Calculated properties

compound & space group & functional & largest local moment [Bohr magnetons] & volume magnetization μ0M [T] & energy by which FM order is favored over the best competing order [meV per magnetic atom] & observed \\
\hline
chromium sesquioxide (Cr2O3) & R-3c & HSE06 hybrid DFT & 2.42 & 0.00 & -58 & ordered moment 2.48 μB (for Cr, by spherical neutron polarimetry) \\